With TPSS, we obtain for rhombohedral Pb3GeO6 (space group R-3) an electron band mass of 2.29 m_0.
With PBEsol, we obtain for tetragonal Ta8CuRuRh2 (space group I4/mmm) a calculated Eg of 0.0 eV.
Calculations on orthorhombic PtGe (space group Imm2) (in the SnGe lattice) with HSE06 yield an electronic density of states near the Fermi level (within about 0.4 eV) of 0.446 states/eV per atom.
With rVV10, we obtain for rhombohedral Zn3InAlS6 (space group R3m) a B0 of 60 GPa.
In the lab, BaMg2Ge2 (I4/mmm) shows a volume of 24.71 Å³/atom (diffraction). Calculations on orthorhombic BaMg2Ge2 (space group Fmmm) with LDA yield a V/N of 24 Å3/atom.
Calculations on tetragonal TaGeSi (space group I4mm) with HSE06 yield a heat of formation of -0.3 eV atom⁻¹.
With LDA (VWN), we obtain for tetragonal NiPd4Al5 (space group P4/mmm) (in the NiCu4Al5 lattice) an electronic density of states near the Fermi level (within about 0.2 eV) of 0.315 states/eV per atom.
Calculations on tetragonal ZrIr2Cu (space group P4/mmm) with HSE06 (remark: without LO-TO splitting) yield a highest Γ-point phonon frequency of 219 1/cm.
Calculations on tetragonal HfZrZnAg (space group P4mm) with r2SCAN+SOC yield a V/N of 19 Å3/atom.
Calculations on tetragonal CaZrP (space group P4/nmm) with HSE06 (remark: doubtful: it includes the strain energy of another functional's geometry) yield a heat of formation of -1.0 eV atom⁻¹.
Calculations on CaY2Au3 (space group P4/mmm) with SCAN+rVV10 yield an electronic density of states near the Fermi level (within about 0.2 eV) of 0.608 states/eV per atom.
Calculations on orthorhombic ZrCoZn (space group Cmcm) (ε = +1.6% along [001], all other strain components zero) with LDA yield an electronic density of states near the Fermi level (within about 0.2 eV) of 0.591 states/eV per atom, an E_strain of 2.800 meV per atom and a stress along the uniaxial loading direction (positive for tension) of 3.760 GPa.
With r²SCAN, we obtain for monoclinic Be2Hg4TeSe5 (space group Cm) (under biaxial strain of -3% in the (001) plane) (remark: without LO-TO splitting) a highest Γ-point phonon frequency of 519 1/cm.
With PET-OMAD-S+D3(BJ) (machine-learned potential), we obtain for monoclinic MgBeCd4Se2Te4 (space group C2) a Hill shear modulus of 15.02 GPa, a modulus of elasticity (Hill average) of 40.94 GPa, a highest Gamma-point phonon wavenumber of the calculated cell of 454.1 1/cm, an energy relative to the composition-weighted average of BeCd2SeTe2 and MgCd2SeTe2 in their Imm2 forms of -12.21 meV per atom, a Poisson's ratio (Voigt–Reuss–Hill average) of 0.362 and a polycrystalline longitudinal sound velocity of 3.527 km s⁻¹.
With r2SCAN+rVV10, we obtain for tetragonal Ag2WS4 (space group I-42m) a heat of formation of -0.4 eV atom⁻¹.
Calculations on hexagonal Hf2GeN (space group P63/mmc) (under biaxial strain of +1.2% in the (0001) plane) with rev-vdW-DF2 yield an electronic density of states near the Fermi level (within about 0.2 eV) of 0.367 states/eV per atom and a mean in-plane stress σ∥ (positive = tensile) of 2.196 GPa.
With PET-OMat-S (machine-learned potential), we obtain for Ti3Fe2Ni (space group P4/mmm) a V/N of 13 Å3/atom.
With LDA, we obtain for tetragonal MgPt2Ga (space group P4/mmm) an electronic density of states near the Fermi level (within about 0.2 eV) of 0.221 states/eV per atom.
With r²SCAN, we obtain for PbHg4Se4Te (space group I-4m2) (on the lattice of CdHg4Se4Te) a lowest optical-branch frequency at the BZ center (negative for an imaginary mode) of -30.40 1/cm.
Calculations on orthorhombic Ca2IrO3 (space group Immm) with SevenNet-0 (machine-learned potential) yield a B0 of 114 GPa.
Calculations on Sr2AuAl (space group R3m) with WC yield a B0 of 26 GPa.
Calculations on triclinic GaB4As3PSb (space group P1) with PBEsol yield a B0 of 119 GPa.
Calculations on orthorhombic La4O4TeS (space group Cmmm) with MN15-L yield a calculated smallest valence-to-conduction band gap at the same k-point of 2.693 eV.
Calculations on orthorhombic TaHfMo2P4 (space group Pmm2) with mBEEF yield a V/N of 15 Å3/atom.
With HSE06, we obtain for orthorhombic TaVAu6 (space group Cmmm) a magnetic moment per atom of 0.3 μ_B/atom.
With PET-OMat-S+D3(BJ) (machine-learned potential), we obtain for orthorhombic LiCd2InSe2S2 (space group Fmm2) a Hill shear modulus of 15.44 GPa, a modulus of elasticity (Hill average) of 41.48 GPa, a Poisson's ratio (Voigt–Reuss–Hill average) of 0.343, a polycrystalline longitudinal sound velocity of 3.724 km s⁻¹, a polycrystalline shear wave velocity of 1.819 km s⁻¹ and a θD from elastic constants of 207.3 K.
Calculations on orthorhombic BaMgSe2 (space group Pmmn) with HSE06 yield a highest Gamma-point phonon wavenumber of the calculated cell of 290.8 1/cm.
With PET-OMat-S (machine-learned potential), we obtain for tetragonal Sc6Ru2LiAg3 (space group I4mm) a V/N of 19 Å3/atom.
With PBEsol, we obtain for rhombohedral Hg4Se3Te (space group R3m) (under biaxial strain of -2.4% in the (11-20) plane) a V/N of 30 Å3/atom.
With HSE06, we obtain for tetragonal Cs2BiOF5 (space group I4mm) (remark: doubtful: two programs disagree under PBEsol) a lattice parameter c of 9.897 Å.
Calculations on monoclinic LaSc5O9 (space group Cm) (uniaxial strain ∥ [010]: -2.4%) with PBEsol yield a V/N of 12 Å3/atom.
With PBEsol+D3(BJ), we obtain for orthorhombic Mg5SSe4 (space group Immm) (remark: doubtful) an electron band mass of 0.28 m_0.